First-principles data

formula, space group, system, functional, remark, result, experiment
Cr3FeCo4, Pmm2, -, DFT (PBEsol), -, electronic density of states near the Fermi level (within about 0.4 eV) 1.071 states/eV per atom; relative energy E_rel (reference: Fmm2 ordering) 0.240 meV/atom, -
TiIr2Ge, "Fm-3m, No. 225", -, vdW-DF2, -, minimum optical phonon frequency ω_min at the Γ point (imaginary modes negative) -80.66 cm^-1, -
ordered Cd0.375Zn0.625Te, "R3m, No. 160", -, PBEsol+D3, -, conduction-band effective mass 0.07 m0, -
ordered Hf0.5Zr0.5Mn2, "F-43m, No. 216", spins up-up-down-down, DFT (PBEsol), doubtful, largest atomic spin magnetic moment 0.185 μ_B, -
C10H14FeN4O12, "P-1, No. 2", at 2 GPa, DFT (LDA), -, total magnetic moment per atom 0.10 μB per atom, -
Zn2Sn2P3Sb, "C2, No. 5", -, DFT (r2SCAN), -, harmonic mean of the directional hole effective masses 0.134 m0, -
Mn6FeInO2, "Fm-3m, No. 225", -1.2% biaxial strain in the (001) plane, DFT (r2SCAN), -, total magnetic moment per atom 2.47 μB per atom, -
tungsten(VI) oxide, "Pbcn, No. 60", -, DFT (PBEsol), -, atomic volume 13.7 Å3/atom, WO3 (P21/c): volume = 13.24 Å³/atom (diffraction)
Cu4ZrSnS6, "Cm, No. 8", -, DFT (PBEsol), -, atomic volume 19.5 Å3/atom, -
copper(III) fluoride, "C2/m, No. 12", +1.5% shear strain between [010] and [001], HSE06+D3(BJ), doubtful: the result may have an error that comes from the set-up or the analysis, strong-absorption onset (α = 10 μm⁻¹) 4.034 eV; 589 nm reflectivity 8.694 %; index of refraction n for 589 nm light 1.836; index of refraction n for 193 nm light 0.673; optical extinction coefficient at a wavelength of 193 nm 0.945, -
K2TeF2Cl4, "I4/mmm, No. 139", -, SevenNet-l3i5 (machine-learned potential), -, minimum optical phonon frequency ω_min at the Γ point (imaginary modes negative) -52.50 cm^-1, -
Pt10NiPd, "C2/m, No. 12", -, hybrid DFT (HSE06), doubtful: it includes the strain energy of another functional's geometry, relative energy E_rel (reference: Cm ordering) -15.18 meV/atom, -
RuCo2NiIrAl5, "Amm2, No. 38", -, SOGGA, -, total magnetic moment per atom 0.00 μB per atom, -
Co3Rh3Pt2, Pmm2, -, SOGGA, -, total magnetic moment per atom 1.04 μB per atom, -
BaPbGe2O6, "Fm-3m, No. 225", -, MACE-MPA-0 (machine-learned potential), -, formation energy per atom -1.83 eV atom⁻¹, -
WSe3, Pm-3m, -, rev-vdW-DF2, -, atomic volume 29.9 Å3/atom, -